First-principles data

Zn$_2$TeSe in P-4m2, tetragonal by B1WC (remark: doubtful: it includes the strain energy of another functional's geometry) → enthalpy of mixing ΔH$_{mix}$ from the F-43m end members ZnTe and ZnSe 23.79 meV/atom
KLi$_2$P in Pmmn, orthorhombic by DFT (PBEsol) → G$_{Hill}$ 15.08 GPa, E$_{Hill}$ 37.42 GPa, Poisson's ratio (Hill) 0.240, polycrystalline longitudinal sound velocity 5.183 km s⁻¹, transverse sound velocity v$_t$ of the polycrystalline aggregate 3.029 km s⁻¹
Zr2NbRuN4 in Pmm2 by PBEsol+DMFT → largest screened d-shell local moment in the paramagnetic phase 0.168 μ_B, max. instantaneous d moment 1.558 μ_B, quasiparticle mass enhancement 1.111
NaCl-type hafnium monocarbide, +2% biaxial strain in the (111) plane by SG4 → softest optical mode frequency at q = 0 (negative if unstable) 414.8 cm^-1
RuNO$_2$F$_6$ in Cmmm, orthorhombic, at 6 GPa by PBEsol+SOC → magnetic moment per atom 0.30 Bohr magnetons per atom
epsilon-FeSi-type nickel monosilicide by PET-MAD-S 1.6 (machine-learned potential) (remark: without LO-TO splitting) → maximum zone-center phonon frequency (no LO-TO splitting) 384 cm^-1; vs lab value: NiSi (Pnma): highest zone-centre phonon 398 cm⁻¹ (film, Raman scattering at room temperature)
Sr$_4$CuAu in P4/mmm, tetragonal by DFT-LDA → cell volume per atom 33.2 A^3/atom
CaTiV$_2$O$_8$ in I-4m2, tetragonal by r2SCAN meta-GGA → density ρ 3.720 g/cm³, mean nearest-neighbour (NN) spacing 1.784 angstrom, unit-cell edge length a 6.866 angstrom, c-axis lattice parameter 6.018 angstrom, mean bond length between the Ti site and its 8 nearest neighbours 2.144 angstrom
wurtzite ZnTe in P63mc, +1.5% biaxial strain in the (10-10) plane by r2SCAN meta-GGA → elastic strain energy 3.779 meV/atom, mean in-plane stress σ$_∥$ (positive = tensile) 1.390 GPa
Ca$_2$CdNi$_2$ in Immm, orthorhombic by DFT-LDA → ΔH$_f$ -0.20 eV/atom
Ta$_2$TiB$_6$ in P6/mmm, hexagonal by r2SCAN meta-GGA → electronic density of states near the Fermi level (within about 0.2 eV) 0.241 states/eV per atom
TeAsCl in P3m1 by r²SCAN+D3(BJ) → cell volume per atom 26.7 A^3/atom
CdIn$_2$Te$_2$Se$_2$ in C2, monoclinic by PET-OMAD-S (machine-learned potential) → cell volume per atom 31.5 A^3/atom
ZrScRh$_{10}$ in C2/m, monoclinic, -2.25% uniaxial strain along [100] by optPBE-vdW → electronic density of states near the Fermi level (within about 0.4 eV) 1.194 states/eV per atom, elastic strain energy 4.847 meV/atom, tension-positive uniaxial stress -4.511 GPa
KLiZnO$_2$ in P3m1, trigonal by DFT (PBEsol) → ΔH$_f$ -1.56 eV/atom
Mg2HgZnS4 in P3m1 by DFT (PBEsol) (remark: without LO-TO splitting) → maximum zone-center phonon frequency (no LO-TO splitting) 377 cm^-1